{"formula": "AlZnCuMn", "sg": "P4mm", "xc": "PET-OMat-S (machine-learned potential)", "lowest optical phonon at the zone centre (negative if imaginary) [cm⁻¹]": 58.01}
{"formula": "Ti2CN", "sg": "P3m1", "case": "-2.4% uniaxial strain along [0001]", "xc": "PBE", "calculated band gap [eV]": 0.00}
{"formula": "In₂PAs", "sg": "P4̄m2", "case": "+3% uniaxial strain along [001]", "xc": "LDA", "volume [Å³ per atom]": 26.5}
{"formula": "CoMnB₂", "sg": "Pmn2₁", "case": "-1.2% uniaxial strain along [001]", "xc": "CHGNet 0.3.0 (machine-learned potential)", "energy relative to the unstrained cell [meV/atom]": 0.390, "uniaxial stress, positive in tension [GPa]": -1.385}
{"formula": "InSc₂N₃", "sg": "P3̄m1", "case": "on the lattice of Sc2GaN3", "xc": "WC", "hole mass (harmonic mean over directions) [m_e]": 0.381}
{"formula": "zinc blende HgSe", "sg": "F4̄3m", "xc": "Stillinger-Weber (force field)", "volume [Å³ per atom]": 28.1, "experiment": "volume 28.15 Å³/atom (diffraction)"}
{"formula": "GaAg₆Sb", "sg": "Pmm2", "case": "-2.25% uniaxial strain along [100]", "xc": "rSCAN", "density of states within about 0.2 eV of the Fermi level [states/eV per atom]": 0.280}
{"formula": "Zn₆MgO₇", "sg": "Imm2", "xc": "mBJ", "electron effective mass [electron masses]": 0.35}
{"formula": "AlInPAs", "sg": "Pmm2", "xc": "PBE0", "calculated band gap [eV]": 2.26}
{"formula": "Cu2NiSn", "sg": "Fm-3m", "xc": "WC", "density of states within about 0.2 eV of the Fermi level [states/eV per atom]": 0.430, "mean Fermi velocity [10⁵ m/s]": 7.464}
{"formula": "Al₂SeS", "sg": "P3̄m1", "xc": "PBE+D4", "volume [Å³ per atom]": 22.9}
{"formula": "VTl₃F₈", "sg": "Cmcm", "xc": "PBE+U", "lattice constant a [Å]": 8.367, "lattice constant b [Å]": 17.41, "lattice constant c [Å]": 7.112}
{"formula": "SnPbO₂", "sg": "P4/nmm", "xc": "vdW-DF-C09", "elastic constant C13 [GPa]": 17.57, "elastic constant C33 [GPa]": 26.50, "elastic constant C44 [GPa]": 20.24, "Poisson's ratio (Hill average)": 0.284}
{"formula": "Pt3Pd3GeSi2", "sg": "Amm2", "case": "+2.4% biaxial strain in the (001) plane, other dimensions held", "xc": "revPBE", "density of states within about 0.2 eV of the Fermi level [states/eV per atom]": 0.208}
{"formula": "In3GaSe4", "sg": "Cmmm", "case": "+3% uniaxial strain along [001]", "xc": "PBEsol", "density of states within about 0.2 eV of the Fermi level [states/eV per atom]": 0.404, "uniaxial stress, positive in tension [GPa]": 1.345}
{"formula": "AlYO₃", "sg": "R3̄c", "xc": "LDA", "lowest optical phonon at the zone centre (negative if imaginary) [cm⁻¹]": 29.29}